Calculated properties

Experiment gives undoped Cu1 O3 Si1 (dehydrated dioptase, R-3) a band gap of 3.52 eV (powder, 300 K, UV-VIS reflectance). Within r2SCAN+rVV10, selenium substituting for copper (Se_{Cu}) in Cu1 O3 Si1 [Pmma, no. 51] (site fraction 1/8) (remark: not the ground state) is found to have a calculated widest gap near the Fermi level of 1.601 eV and a calculated gap between filled and empty levels of 0.651 eV.
Within DFT-HSE06, a neutral tellurium monovacancy (V_{Te}) (next to 2 Cd and 2 Hg) in Cd1 Hg2 Se1 Te2 [Imm2, no. 44] (supercell of 30 atoms) is found to have a calculated widest gap near the Fermi level of 0.900 eV and a calculated gap between filled and empty levels of 0.900 eV.
Within DFT (LDA), chlorine substituting for selenium (Cl_{Se}) (site 2 of 3) in Ga1 La3 Mn1 Se7 [P63, no. 173] (site fraction 1/28) (remark: not the ground state) is found to have a calculated widest gap near the Fermi level of 0.655 eV and a calculated gap between filled and empty levels of 0.076 eV.
Within TASK, platinum substituting for zinc (Pt_{Zn}) in orthorhombic ZnSiN2 (site fraction 1/8) (remark: doubtful) is found to have a calculated widest gap near the Fermi level of 1.500 eV.